NaSnP (R3m) by HSE06+D3 => calculated direct gap E<sub>g</sub>^dir 2.19 eV, density 3.94 g cm⁻³
K<sub>2</sub>NaInP<sub>2</sub> (Ibam) by G₀W₀@r2SCAN => lowest direct E<sub>g</sub>^QP (G0W0 from r2SCAN) 2.23 eV, G₀W₀/r²SCAN gap difference E<sub>g</sub>(direct) − E<sub>g</sub>(fundamental) 0.00 eV
Y<sub>3</sub>Ni (Pnma) by r2SCAN => volume 27 A^3/atom
Ba2MgP2 (Ibam) by HSE06 => calculated direct gap E<sub>g</sub>^dir 1.26 eV
Pb2Sm2O7 (Fd-3m) by r2SCAN => B<sub>0</sub> 157 GPa
SrPt<sub>3</sub>Ga<sub>2</sub> (P6/mmm) by r2SCAN => volume 18 A^3/atom
AuSnSb (R3m) by r2SCAN => density 9.57 g cm⁻³, energy of cohesion 3.15 eV per atom, electronic density of states at the Fermi level N(E<sub>F</sub>) 0.383 per eV per atom
RbCaBr3 (Pnma), temperature: 300 by r2SCAN => max-to-min anisotropy ratio of the phonon thermal conductivity at 300 K from r²SCAN BTE calculations 1.14, relative coherence contribution to the lattice thermal conductivity at 300 K (BTE, r2SCAN) 31 %, four-phonon scattering rate of heat-carrying phonons normalized to their total rate at 300 K (Boltzmann equation, r2SCAN functional) 22 %
rock-salt MnO (Fm-3m) by r2SCAN+U => volume 11 A^3/atom [expt.: volume = 10.97 Å³/atom (diffraction)]
Y<sub>3</sub>Rh<sub>2</sub>B<sub>14</sub> (P2/m) by PBEsol, at 300 K with vibrations => atomic volume at 300 K with phonon contributions (PBEsol) 10.01 A^3/atom
Ir<sub>3</sub>O<sub>6</sub>(O<sub>2</sub>) (P2/m) by r2SCAN => width of the energy window where the principal components of Re ε differ in sign 0.00 eV, chroma C* 29, CIE L* 61, a* (redness/greenness) 15, b* color value (+ yellow, − blue) 25, minimum plasma energy over polarizations 1.42 eV
Li<sub>2</sub>ZnSiS<sub>4</sub> (I-4) by HSE06 => volume 19 A^3/atom
GaSCl (Pnnm) by vdW-DF3-opt2 => density 3.25 g cm⁻³, energy relative to competing phases -35 meV atom⁻¹
TaNbO<sub>2</sub>Cl<sub>4</sub> (C2) by r2SCAN+rVV10 => volume 20 A^3/atom
PdP<sub>2</sub> (I-42d) by PBEsol, Reuss's bound at 300 K => PBEsol-calculated K<sub>Reuss</sub> at 300 K 123 GPa
CsTaNbTe<sub>4</sub> (Pmm2) by r2SCAN => solar absorptance of a flat surface 70 %, quasi-static Q<sub>LSPR</sub> (−ε<sub>1</sub>/ε<sub>2</sub>) at 633 nm 0.00, reflectivity R(λ = 633 nm) 31 %, light transmittance τ<sub>v</sub> of a layer of thickness 10 nm under daylight illumination 54 %
InAlS<sub>3</sub> (Cc) by HSE06+D3 => calculated direct gap E<sub>g</sub>^dir 3.02 eV, density 3.48 g cm⁻³, energy relative to competing phases 63 meV atom⁻¹
LuNiAs (P-62m) by r2SCAN => ΔH<sub>f</sub> -1.0 eV per atom
YAl<sub>3</sub>C<sub>3</sub> (P6<sub>3</sub>/mmc) by DD-r2SCANH with spin-orbit coupling => calculated energy band gap 0.7 eV
Bi4CdSe7 (P-3m1) by HSE06 => calculated energy band gap 0.7 eV
ScSF (Pmmn) by r2SCAN+D4 => ΔH<sub>f</sub> -3.0 eV per atom
La<sub>3</sub>Si<sub>6</sub>N<sub>11</sub> (P4bm) by r2SCAN => density 4.87 g cm⁻³, energy relative to competing phases -29 meV atom⁻¹, energy of cohesion 6.15 eV per atom
Na<sub>2</sub>HfF<sub>6</sub> (P-31m), gap: own, wavelength: 589, thickness: 500 by r2SCAN with independent particles and r2SCAN's gap, at long wavelengths => static refractive index in the independent-particle approximation 1.46, IPA birefringence Δn(0) in the static limit 0.004
Ca<sub>2</sub>Pd<sub>2</sub>H (P4/mmm) by r2SCAN => volume 18 A^3/atom